First-principles data

compound	symmetry	case	experiment	method	remark	formation energy [eV/atom]
AgPdRb2F6	I4/mmm	-	-	PET-MAD-S 1.6 (machine-learned potential)	-	-2.15
Ge4S3Se5	C2	-	-	PBE	-	-0.28
NiTiGeSi	Pmn21	-	-	MACE-MPA-0 (machine-learned potential)	-	-0.43
CdSb	Pbca	-	formation enthalpy -14.4 kJ/mol (298 K)	MACE-MPA-0 (machine-learned potential)	-	-0.05
InTe	P63/mmc	sheet, 1 layer	-	PBE+D3(BJ)	-	-0.19
SrHfZn3CdSb4	Pm	-	-	LAK	doubtful: it includes the strain energy of another functional's geometry	-0.17
delta-TiH2	Fm-3m	-	formation enthalpy -144 kJ/mol (cubic, 298 K)	r2SCAN	-	-0.54
AlGa2SbAs2	C2	-	-	r2SCAN	doubtful: it includes the strain energy of another functional's geometry	-0.41
MoVO2	P-3m1	-	-	PBEsol	doubtful: it includes the strain energy of another functional's geometry	-1.48
B2 AgSc	-	-	formation enthalpy -52.5 kJ/mol, or -0.272 eV/atom	PBE	-	-0.29
HfTiGe2O8	I-4m2	-	-	PBE	-	-2.38
SnBiSbTe4	R3m	-	-	r2SCAN	doubtful: it includes the strain energy of another functional's geometry	-0.22
Sn2HfS6	R-3	-	-	PBE+D3(BJ)	-	-0.85
Hf3SSe5	Cm	-	-	PET-OMat-S+D3(BJ) (machine-learned potential)	-	-1.40
Al2In3P5	Imm2	-	-	LDA	-	-0.38
TaNbC2	P4/mmm	-	-	PBE	-	-0.65
Pt2GeSi	P21/m	-	-	PBEsol	doubtful: it includes the strain energy of another functional's geometry	-0.58
Ti2SrBaO6	R3m	-	-	PBEsol	-	-3.27
B20 RuSi	-	-	RuSi (phase not stated): formation enthalpy -84.098 kJ/mol	PBEsol	-	-0.70
quaternary Heusler CoFeVSi	-	-	-	PBEsol	doubtful: it includes the strain energy of another functional's geometry	-0.52
GaInSeTe	R3m	-	-	PBE+D3(BJ)	-	-0.35
PdPtS4	P2/m	nanosheet, 1L	-	LDA	doubtful: it includes the strain energy of another functional's geometry	-0.37
Cd3ZnMg4Te8	R3m	-	-	PBE+D4	-	-0.65
MoW3Se4Te4	Pm	-	-	PBE+D3(BJ)	-	-0.35